Computed values

| Formula | Symmetry | System | Method | V/N [A^3/atom] | experimental value |
|---|---|---|---|---|---|
| sodium hydrogen sulfide | #11 | - | r2SCAN+D3(BJ) | 16.4 | - |
| sulphur dioxide | #4 | at 1.5 GPa | vdW-DF-C09 | 13.7 | SO2 (Aea2) at ambient pressure: volume 18.45 Å³/atom (143 K, diffraction) |